Computed values

- Ga2BAl3As6 (P31m): WC theoretical bandgap 0.6 eV
- InGaS3 (C2/m): r²SCAN formation enthalpy -0.8 eV/atom
- fcc Ba, (111) face, 3.6 Å slab: WC (remark: doubtful: it includes the strain energy of another functional's geometry) surface energy γ 0.4 J/m²
- ilmenite-type LiNbO3: GGA-PBEsol static dielectric constant ε_0 22; vs experimental value: LiNbO3 (R3c): static permittivity = 28 (single crystal, along polar axis)
- beta-Si3N4 (P63/m), neutral Si vacancy, 28-atom cell: GGA-PBEsol average nearest-neighbor outward relaxation at the defect site 0.108 Å, largest host-atom relaxation distance 0.161 Å
- BiSbTe3 (R3m): PBE+D3(BJ) unit-cell edge length a 4.330 Å, length of lattice vector c 30.04 Å, density 7.287 g/cm³, mean NN distance 3.063 Å, average layer spacing d_avg 10.02 Å
- TiTaNbC3 (I4mm), neutral vacancy on the Ta sublattice, 30-atom supercell, referenced to the pure elements: GGA-PBE (remark: doubtful: it includes the strain energy of another functional's geometry) defect formation energy 5.4 eV
- 2H-WSSe (P63mc), sheet, 3 layers: GGA-PBE theoretical bandgap 0.3 eV; vs experimental value: WSSe (P3m1): optical gap = 1.84 eV (film, 1 layer, photoluminescence band centre)
- tetragonal HfO2: r²SCAN (remark: doubtful: it includes the strain energy of another functional's geometry) formation enthalpy -3.9 eV/atom; vs experimental value: HfO2 (phase not stated): formation enthalpy = -271 kcal/mol, or -3.92 eV/atom (298 K)
- Hf4TaC5 (I4/m), C-site Cl (next to 4 Hf and 2 Ta), 20% Cl doping: revPBE N(E) within ~0.4 eV of E_F 0.407 states/eV per atom
- SnGeSiN4 (P2_1/m): GGA-PBE theoretical minimum direct energy gap 2.017 eV
- Al3PAs2 (Cc), neutral Al vacancy (site 2 of 3), 36-atom cell, from the pure elements: GGA-PBEsol defect formation energy 4.3 eV
- SrFe2As2 (I4/mmm), (101) face, 3.8 Å slab: DFT-LDA (remark: doubtful: it includes the strain energy of another functional's geometry) surface energy γ 1.4 J/m²
- InGaPAs (Cm), Si substituting for P (next to 3 Ga and 1 In), 1 in 8: GGA-PBE unit-cell edge length a 15.40 Å, unit-cell parameter b 4.083 Å, length of lattice vector c 7.201 Å, average of the 4 shortest interatomic distances from the doping site 2.483 Å, ΔV_atom/V_atom 0.352 %
- InGa3As4 (Cm): DFT-LDA cell volume per atom 24 Å³/atom
- H2CoO2 (P-3m1): rev-vdW-DF2 degree of spin polarisation around E_F -99.84 %, largest on-site spin moment 2.612 μ_B